Computed values

According to an optimally tuned hybrid (PBE-based), cubic SrTiO3 has a tuned percentage of short-range HF exchange of 22.2 % and a Wannier spread Ω of the orbital used for tuning of 1.23 Å².
At the r²SCAN level, NH4H in F-43m shows a mass density of 0.56 g/cm^3 and a crystal binding energy relative to isolated atoms of 2.84 eV/atom.
According to r2SCAN+D4, AsHCl2 in P2_12_12_1, No. 19 has a net magnetic moment μ of 0.00 μB/atom.
At the r²SCAN level, Cu2ZnGa2S5 in C2 shows an E_f of -0.76 eV/atom.
According to LDA, LiPt2 in Fd-3m has an E_f of -0.38 eV/atom.
At the r2SCAN+rVV10 level, ordered Hf0.5Zr0.5OS in R3m, No. 160 shows an E_f of -2.77 eV/atom.
According to PBE, LiCa2CuPb5 in P4/mmm, No. 123 has a net magnetic moment μ of 0.00 μB/atom.
At the r²SCAN level, Cu2HgSnTe4 in I-4, No. 82 shows a net magnetic moment μ of 0.00 μB/atom.
According to r2SCAN+U, Tl2CrCl5 in P4/mmm has a mass density of 4.58 g/cm^3 and an energy above the convex hull of competing phases of 39 meV per atom.
At the r²SCAN level, LiAlSeBr2 in C222_1, No. 20 (gap: HSE06, wavelength: 589, thickness: 500) shows a calculated Kane energy EP of the lowest direct interband transition of 2.54 eV.
At the r²SCAN level, Ti2Os4GeAs in P4/mmm shows a net magnetic moment μ of 0.00 μB/atom.
At the an optimally tuned hybrid (PBE-based) level, LiBaPO4 in P6_3, No. 173 shows a tuned percentage of short-range HF exchange of 35.4 % and a Wannier spread Ω of the orbital used for tuning of 1.96 Å².
At the r²SCAN level, TaBS4 in I4_1/a, No. 88 shows a calculated minimum direct energy gap of 0.30 eV.
According to r²SCAN, LuPaIr2 in Pmc21 has an E_f of -0.98 eV/atom.
According to r²SCAN, HfNi2Zn in Fm-3m, No. 225 has an E_f of -0.42 eV/atom.
At the HSE06 level, Ba2CuSbO6 in Fm-3m shows a HSE06 band gap of 0.76 eV.
According to r²SCAN, Ti6Mn7H3 in R32 (remark: the magnetic order is undecided) has a net magnetic moment μ of 0.00 μB/atom.
At the PBE, from the elastic constants level, PaUTi in P63/mmc shows a longitudinal sound velocity vl (polycrystalline average) of 4.10 km s⁻¹, a transverse elastic wave velocity vt of the polycrystalline material of 2.56 km s⁻¹ and a Debye characteristic temperature from elastic data of 307 K.
According to r2SCAN+rVV10, AuInSiSe4 in C2/c has a net magnetic moment μ of 0.00 μB/atom.
According to r²SCAN, GdPt2Cd5 in Immm has an atomic volume of 21.4 Å³ per atom.
At the r2SCAN+rVV10 level, Si6C8N3F15 in P3, No. 143 shows an E_f of -2.19 eV/atom.
According to r²SCAN, SrZnSi2N4 in P-62c, No. 190 has an E_f of -1.18 eV/atom.
At the r2SCAN+rVV10 level, NbI3Br in C2 shows a mass density of 5.29 g/cm^3, an energy above the convex hull of competing phases of 6 meV per atom and a crystal binding energy relative to isolated atoms of 3.22 eV/atom.
In the lab, BaCd2P2 (P-3m1) shows a band gap of 1.46 eV (powder, photoluminescence). According to HSE06, BaCd2P2 in P-3m1 has a calculated minimum direct energy gap of 1.54 eV.
According to r2SCANh, CdAlPS in Pmm2, No. 25 has a net magnetic moment μ of 0.00 μB/atom.
At the r²SCAN level, Cu2CrSnS4 in I-42m, No. 121 shows an atomic volume of 20.1 Å³ per atom.
At the r2SCAN+rVV10 level, Y2Bi2Te3 in R-3m shows a mass density of 6.64 g/cm^3, an energy above the convex hull of competing phases of 71 meV per atom, a crystal binding energy relative to isolated atoms of 4.17 eV/atom and an electronic density of states at the Fermi level N(EF) of 0.26 per eV per atom.
According to r2SCAN+U, Li4Fe3AlO8 in R-3m, No. 166 has a net magnetic moment μ of 0.00 μB/atom.
According to r²SCAN, GdRhSnH2 in P6_3/mmc, No. 194 has an atomic volume of 14.6 Å³ per atom.
At the r2SCAN+rVV10 level, Pb2Hg3CrO8 in P2_1/c, No. 14 shows a mass density of 8.76 g/cm^3, an energy above the convex hull of competing phases of 0 meV per atom and a crystal binding energy relative to isolated atoms of 3.66 eV/atom.
At the r²SCAN level, NaRh4SbAs2 in P4/mmm, No. 123 shows a shear modulus of 54 GPa and a modulus of elasticity of 140 GPa.
According to r²SCAN, Ca2H(BH4)3 in Cm has an atomic volume of 9.1 Å³ per atom.